Simulation summary

Formula & Symmetry & Case & experiment & Theory & Mean atomic volume [Å³/atom] \\
\hline
C6H4N2O & P21/c, monoclinic & under an applied pressure of 1 GPa & C6H4N2O (P21/c) at ambient pressure: volume = 10.66 Å³/atom (295 K, diffraction) & rVV10 & 9.6 \\
Ba2O2S2Ti & P21/m, monoclinic & - & - & PBEsol & 22.7 \\
CoNi2Al & P4/mmm & - & - & MS-B86bl & 11.3 \\
Ge2HfNi4Si2Zr2 & Immm, orthorhombic & - & - & HSE06 & 14.4 \\
CGeSi & P-3m1, trigonal & (0001) in-plane biaxial strain of -3.6% & - & GFN1-xTB (tight binding) & 15.1 \\
Ba4I2STe & Imma, orthorhombic & - & - & r2SCAN & 40.4 \\
Fe2Ge3La2Si & P-1, triclinic & - & - & PET-OMat-S (machine-learned potential) & 19.4 \\
AlGaMg4Pd2 & P-6, hexagonal & - & - & r2SCAN & 17.9 \\
O6Si3Sn & R3, rhombohedral & R3 atomic arrangement with 54% mixed pairs & - & rev-vdW-DF2 & 12.2 \\
BaMnO6Os & P-31c, trigonal & - & - & PBEsol & 14.1 \\
MgVF6 & C2/m & - & - & PBEsol & 13.4 \\
Ca2Cl6Pb & P-31c, trigonal & - & - & r²SCAN+D3(BJ) & 28.6 \\